With GGA-PBEsol, we obtain for Bi1 In1 Pd2 Sn1 (space group C2/m, #12) a bulk modulus of 90 GPa. With PET-OMAD-S (machine-learned potential), we obtain for Nb1 Ru2 Zn1 (space group Immm, #71) a bulk modulus of 221 GPa. With PET-OMat-S (machine-learned potential), we obtain for Ga2 Ni5 Pt2 (space group C2/m, #12) a bulk modulus of 188 GPa. Calculations on RbMn2Cr3S8 (space group Cm) with SevenNet-l3i5 (machine-learned potential) yield a bulk modulus of 27 GPa. Calculations on Al1 H1 Rb1 Sb1 (space group R3m, #160) with MACE-MPA-0 (machine-learned potential) yield a bulk modulus of 27 GPa. Calculations on Ba1 Ca8 Sr4 (space group C2/m, #12) with GGA-PBEsol yield a bulk modulus of 15 GPa. With MACE-MPA-0 (machine-learned potential), we obtain for Al1 Hg4 Rb2 Sc1 Te8 (space group P222, #16) a bulk modulus of 12 GPa. Calculations on As1 Bi1 K6 (space group P6̄m2, #187) with PET-OMat-S (machine-learned potential) yield a bulk modulus of 11 GPa. With rVV10, we obtain for Al3 Ga1 Ge4 Se4 (space group Pm, #6) a bulk modulus of 36 GPa. With GGA-PBEsol, we obtain for CdZn3Se2Te2 (space group Amm2) a bulk modulus of 53 GPa. Calculations on Li1 Mg1 Pd6 Sr6 (space group C2/m, #12) with GGA-PBEsol yield a bulk modulus of 47 GPa. Calculations on Br2 In1 Rb1 (space group C2/c, #15) with GGA-PBEsol yield a bulk modulus of 12 GPa. Calculations on N1 P3 Sc4 (space group Pm3̄m, #221) with GGA-PBEsol yield a bulk modulus of 115 GPa. With PET-MAD-S 1.6 (machine-learned potential), we obtain for Cu4 P8 Si1 Sn3 (space group C2, #5) a bulk modulus of 79 GPa. With GGA-PBEsol, we obtain for Ag4 Nb1 O12 Ta3 (space group Im3̄m, #229) a bulk modulus of 218 GPa. With r²SCAN, we obtain for Nb2Co2Cu (space group P4/mbm) a bulk modulus of 204 GPa. Calculations on Cu4 Ni1 Rh1 (space group P4/mmm, #123) with MACE-MPA-0 (machine-learned potential) yield a bulk modulus of 150 GPa. With MACE-MPA-0 (machine-learned potential), we obtain for Ge2 Se8 Si1 Sn1 (space group C2, #5) a bulk modulus of 17 GPa. With GGA-PBEsol, we obtain for Mg2 Rh1 (space group Cmcm, #63) a bulk modulus of 90 GPa. With GGA-PBEsol, we obtain for Al2 As1 Hf4 Ni4 Sb1 (space group I4̄, #82) a bulk modulus of 144 GPa. With MACE-MPA-0 (machine-learned potential), we obtain for Cu1 Rh5 (space group C2/m, #12) a bulk modulus of 248 GPa. Calculations on rock salt InAs (space group Fm3̄m, #225) with r²SCAN yield a bulk modulus of 73 GPa. Experiment gives it a bulk modulus of 40.6 GPa (rock-salt, high-pressure phase, extrapolated to zero pressure, EDXD). Calculations on As2 Ba1 P1 (space group C2/m, #12) with PET-OMAD-S (machine-learned potential) yield a bulk modulus of 40 GPa. With GGA-PBEsol, we obtain for Ca1 Rb2 Se4 Zn2 (space group C2/m, #12) a bulk modulus of 28 GPa. With SevenNet-l3i5 (machine-learned potential), we obtain for PdIr2Si2 (space group C2/m) a bulk modulus of 147 GPa. With PET-MAD-S 1.6 (machine-learned potential), we obtain for Hf3 Zn2 (space group P4/mmm, #123) a bulk modulus of 110 GPa. Calculations on C3 Hf1 N1 Ti3 (space group R3m, #160) with PET-OMAD-S (machine-learned potential) yield a bulk modulus of 239 GPa. With r²SCAN, we obtain for Ga1 Na1 Te2 (space group I4̄2d, #122) a bulk modulus of 24 GPa. With r²SCAN, we obtain for Co1 Ni4 Ru3 Si4 (space group Pm, #6) a bulk modulus of 250 GPa. With SevenNet-0 (machine-learned potential), we obtain for Co5 Ni6 Pt2 Rh3 (space group C2, #5) a bulk modulus of 220 GPa. With SevenNet-l3i5 (machine-learned potential), we obtain for N2 P1 U2 (space group I4/mmm, #139) a bulk modulus of 101 GPa. Calculations on Bi1 Sb1 Se2 Te1 (space group P2₁/m, #11) with rVV10 yield a bulk modulus of 35 GPa. Experiment gives Bi1 Sb1 Se2 Te1 (alloy, R-3m) a bulk modulus of 46.5 GPa (high-pressure X-ray diffraction).